Compound  Space group  Case  Functional  Remark  Mean atomic volume [Å3/atom]  lab value
SrWAs3  C2/m  -  PET-OMAD-S (machine-learned potential)  -  26.3  -
monoclinic Ca4FeNi2C5  C2/m, #12  biaxially strained by -3% in the (001) plane  MACE-MPA-0 (machine-learned potential)  not the ground state  15.5  -
Co2MnNi6  C2/m  -  PBEsol  -  10.6  -
trigonal V2Ru  P-3m1, #164  -  HSE06  -  13.0  -
tetragonal Mn2IrZn2PtAl2  P-4m2, #115  -  r2SCAN  -  14.1  -
Cd3PbSeTe3  P3m1  -  HSE06  -  36.2  -
LaFeO3  Imma  -0.8% biaxial strain in the (001) plane  HSE06  -  12.1  unstrained LaFeO3 (Pnma): volume 12.14 Å³/atom (275 K, diffraction)
orthorhombic Sc3Hf2NbIr6  Cmmm, #65  -  r2SCAN+SOC  -  16.8  -